First-principles data

Q: What does GFN1-xTB (tight binding) give for trigonal PbGe5C2 in P3m1 (at 1.5 GPa)?
A: The volume per atom is 18.7 Å3/atom.

Q: What does PET-OMat-S (machine-learned potential) give for rhombohedral MnZnSSe in R3m?
A: The volume per atom is 18.4 Å3/atom.

Q: What does PET-MAD-S 1.6 (machine-learned potential) give for β-trisilicon tetranitride (+3% uniaxial strain along [11-20])?
A: The volume per atom is 10.5 Å3/atom.
Experimentally, unstrained Si3N4 (P63/m) has a volume of 10.39 Å³/atom (150 K, diffraction).

Q: What does PET-MAD-S 1.6 (machine-learned potential) give for orthorhombic Na6Cl5I in Cmmm?
A: The volume per atom is 24.1 Å3/atom.

Q: What does MACE-MPA-0 (machine-learned potential) give for Cd5ZnP2BiAs in Amm2 (+1.5% biaxial strain in the (001) plane)?
A: The volume per atom is 27.8 Å3/atom.

Task: estimate the PBEsol result for rhombohedral SnPbSSe in R3m.
Answer: volume per atom 25.9 Å3/atom

Task: estimate the PBEsol result for ZrPt3Si4 in Pm (+3% biaxial strain in the (001) plane).
Answer: volume per atom 16.2 Å3/atom

Q: What does PBEsol give for orthorhombic Cd3SSeTe in Imm2?
A: The volume per atom is 28.9 Å3/atom.

Task: estimate the MACE-MPA-0 (machine-learned potential) result for HfNbV2O8 in C2/m.
Answer: volume per atom 11.7 Å3/atom

Q: What does GFN1-xTB (tight binding) give for rhombohedral ordered In0.8Al0.2P0.6As0.4 in R3m?
A: The volume per atom is 25.5 Å3/atom.

Task: estimate the SevenNet-0 (machine-learned potential) result for trigonal ordered Mg0.5Zn0.5S0.75Se0.25 in P3m1.
Answer: volume per atom 22.5 Å3/atom

Task: estimate the MACE-MPA-0 (machine-learned potential) result for beta-NaFeO2-type zinc germanium dinitride (+3% biaxial strain in the (001) plane).
Answer: volume per atom 12.4 Å3/atom
Experimentally, unstrained ZnGeN2 (Pna21) has a volume of 11.40 Å³/atom (diffraction).